Crystal  Symmetry  Method  Average volume per atom [Å^3/atom]  experimental value
Sr-Mg-Sn compound SrMgSn  Pnma, No. 62  PBEsol  29  volume = 29.35 Å³/atom (diffraction)
sodium cadmium bromide (Na2CdBr4)  Cmmm, No. 65  LDA  27  -
Ta-Nb compound Ta2Nb9  C2/m, No. 12  PET-OMat-S (machine-learned potential)  18  -
post-perovskite CaSnO3  -  PET-OMAD-S (machine-learned potential)  12  CaSnO3 (Pm-3m): volume = 10.97 Å³/atom (diffraction)
CsPS3  Immm, No. 71  WC  28  -
Lu4SiCCl4  P2/m  rev-vdW-DF2  22  -
scheelite-type BaMoO4  I4_1/a, No. 88  r2SCAN  17  volume = 16.67 Å³/atom (298 K, diffraction)
zirconium titanium niobium nitride (ZrTi2Nb2N5)  I4mm, No. 107  r²SCAN+D3(BJ)  10  -